Within hybrid DFT (HSE06), orthorhombic TiSr2O4 in Pbam, orthorhombic (in the unit cell of Sr2HfO4) is found to have a calculated band gap of 4.2 eV. When unstrained TiSr2O4 (I4/mmm) is measured, the band gap is 3.5 eV (powder, UV-Vis against BaSO4).
tetragonal Li5PS in P4/mmm, tetragonal (+1.6% [001] uniaxial strain) was studied in rev-vdW-DF2, where its strain energy per atom equals 0.669 meV/atom and its axial stress under uniaxial loading (tensile positive) equals 0.952 GPa.